| compound | symmetry | case | functional | result | lab value |
|---|---|---|---|---|---|
| Fe2 Mn2 Pd3 | No. 44 | - | PBEsol+DMFT | maximum long-time d-shell magnetic moment in the paramagnetic phase 2.828 μ_B; maximum short-time (τ = 0) d-shell moment 3.225 μ_B | - |
| MoNiAg2Al6 | Amm2 | at 6 GPa | r2SCAN+SOC | DOS within ~0.2 eV of E_F 0.279 states/eV per atom | - |
| O2 Si1 | No. 141 | uniaxially strained by +0.5% along [100] | MACE-MPA-0 (machine-learned potential) | strain energy 0.182 meV/atom; σ_uniaxial (tensile > 0) 0.575 GPa | - |
| At2 Cl2 Cs2 Sn1 | No. 139 | at 2 GPa | LDA | computed min. direct gap 1.161 eV | - |
| brannerite-type ZnV2O6 | No. 12 | -3% isotropic strain within the (010) plane | PET-MAD-S 1.6 (machine-learned potential) | V/N 11 A^3/atom | unstrained ZnV2O6 (C2): volume 11.07 Å³/atom (diffraction) |
| ordered Cd0.375Hg0.25Zn0.375S | No. 156 | uniaxially strained by -1.5% along [0001] | HSE06 | computed min. direct gap 1.667 eV | - |
| Zr4GaSi | I422 | at 3 GPa | PET-OMAD-S (machine-learned potential) | V/N 19 A^3/atom | - |
| Cu4InAl | C2/m | - | PBEsol | lowest ω_opt(Γ) (< 0 if imaginary) 73.90 cm-1 | - |
| AuNa2AsS4 | Pmn21 | - | PBEsol | hole effective mass (harmonic mean over directions) 1.132 m_e | - |
| Nb11W | Cmmm | - | r²SCAN | DOS within ~0.4 eV of E_F 1.287 states/eV per atom; G_H 28.80 GPa; aggregate Young's modulus Y (VRH) 82.13 GPa; Poisson's ratio (Voigt–Reuss–Hill average) 0.426; polycrystalline longitudinal elastic wave velocity v_l 4.872 km/s; speed of sound (shear waves, polycrystal) 1.753 km/s | - |
| S3 Se5 Ta1 W3 | No. 156 | - | r2SCAN+D3(BJ) | enthalpy of formation -0.8 eV per atom | - |
| C10H7I2NO3S | P-1 | - | r2SCAN+D3(BJ) | enthalpy of formation -0.2 eV per atom | - |